First-principles data

According to LDA, tetragonal ordered CaHf₀.₅Zr₀.₅O₃ in P4/mmm has an electron effective mass of 0.49 m_e.
As measured, unstrained CdS (P63mc) has a band gap of 2.42 eV (bulk). According to HSE06@PBE, CdS in P63mc (on the lattice of CdSe) has a calculated band gap of 1.76 eV.
Experiment gives unstrained PtS2 (P-3m1) a band gap of 0.95 eV (layer-type structure). According to LDA, hexagonal platinum disulfide in P6₃mc (using the SnS₂ cell parameters) has a calculated band gap of 0.95 eV.
According to PET-MAD-S 1.6 (machine-learned potential), monoclinic tantalum molybdenum tungsten arsenide (TaMo₂WAs₆) in Cm has a formation energy of -0.29 eV/atom.
When NbN (P63/mmc) is measured, the volume is 10.55 Å³/atom (diffraction). According to r²SCAN, delta′-NbN in P63/mmc has a volume of 10.7 Å³/atom.
According to r²SCAN, monoclinic mercury zinc selenide (HgZn₅Se₆) in Pm (+1% isotropic strain within the (001) plane) has an electron effective mass of 0.10 m_e.
Measurements on LaPd3 (Pm-3m) find a volume of 18.85 Å³/atom (diffraction). According to PET-OMat-S (machine-learned potential), AuCu3-type LaPd₃ has a volume of 18.9 Å³/atom.
According to GGA-PBEsol, BaCu3Ru4O12 in Im-3 has a magnetic moment of 0.00 μB/atom.
According to PW91, trigonal lanthanum silver oxysulfide in P3m1 (under +6.75% shear between [11̄00] and [0001]) has an energy relative to the unstrained cell of 2.932 meV/atom and a shear stress of 0.622 GPa.
According to GGA-PBEsol, monoclinic ordered W₀.₅Mo₀.₅PAs in Cm (+2% isotropic strain within the (100) plane) has a volume of 16.1 Å³/atom.
At the r²SCAN level, orthorhombic ordered W₀.₅Mo₀.₅O₃ in Imma (at 1.5 GPa) shows a longest distance from Mo to its first shell of neighbours of 1.893 Å and a change in volume of -1.126 %.
According to GGA-PBE, RuCo4Si10 in Immm (-1.5% biaxial strain in the (001) plane) has a longest distance from Co to its first shell of neighbours of 2.331 Å and a strain normal to the (001) plane of 1.569 %.